Calculated properties

PBEsol gives tetragonal Ta8Ti (I4/mmm) a cell volume per atom of 17.5 Å^3/atom. r2SCAN+rVV10 predicts that orthorhombic La2Rh3Si5 (Ibam) has a cell volume per atom of 17.4 Å^3/atom. r2SCAN0 predicts that hexagonal magnesium boron nitride has a cell volume per atom of 12.2 Å^3/atom. Experiment gives Mg3BN3 (P63/mmc) a volume of 12.46 Å³/atom (diffraction). r2SCAN gives cubic BiN64Ta63 (Fm-3m) a cell volume per atom of 10.8 Å^3/atom. HSE06+D3 gives monoclinic S6Sn5 (C2/m) a cell volume per atom of 23.4 Å^3/atom. r2SCAN+rVV10 gives Mg3Cd2In6 (P-1) a cell volume per atom of 23.3 Å^3/atom. rev-vdW-DF2 gives diyttrium carbide electride (R-3m) a cell volume per atom of 22.5 Å^3/atom. Experiment gives it a volume of 22.71 Å³/atom (diffraction). r2SCAN+rVV10 gives triclinic As32Cd8Ge8In15Rh (P1) a cell volume per atom of 26.3 Å^3/atom. r2SCAN predicts that Y2Co17 (R-3m) has a cell volume per atom of 12.6 Å^3/atom. HSE06 predicts that rhombohedral Ba3O4Zn (R-3c) has a cell volume per atom of 18.6 Å^3/atom. r2SCAN+rVV10 predicts that orthorhombic Ag2GePbSe4 (I222) has a cell volume per atom of 24.8 Å^3/atom. r2SCAN predicts that cubic Co2RuSn (Fm-3m) has a cell volume per atom of 14.0 Å^3/atom. r2SCAN gives V2Mn4Al3 (P-3m1) a cell volume per atom of 13.9 Å^3/atom. r2SCAN gives α-BiO5PbV a cell volume per atom of 16.2 Å^3/atom. HSE06 predicts that orthorhombic O3SnZr (Pbam) has a cell volume per atom of 14.3 Å^3/atom. r2SCAN+U predicts that triclinic CrNa4O5 (P-1) has a cell volume per atom of 15.9 Å^3/atom.